{"formula": "YSc6N7", "sg": "C2/m", "case": "-1% biaxial strain in the (010) plane", "xc": "MACE-MPA-0+D3(BJ) (machine-learned potential)", "mean atomic volume [Å³ per atom]": 12}
{"formula": "C15 NbCr2", "sg": "Fd-3m", "case": "-2% biaxial strain in the (111) plane", "xc": "PET-OMat-S (machine-learned potential)", "mean atomic volume [Å³ per atom]": 14, "experimental value": "unstrained NbCr2 (Fd-3m): volume = 14.13 Å³/atom (diffraction)"}
{"formula": "BiRuO3", "sg": "R3c", "case": "-3% biaxial strain in the (0001) plane", "xc": "PBE", "mean atomic volume [Å³ per atom]": 13}
{"formula": "CdZnSSe", "sg": "R3m", "xc": "r2SCAN", "mean atomic volume [Å³ per atom]": 24}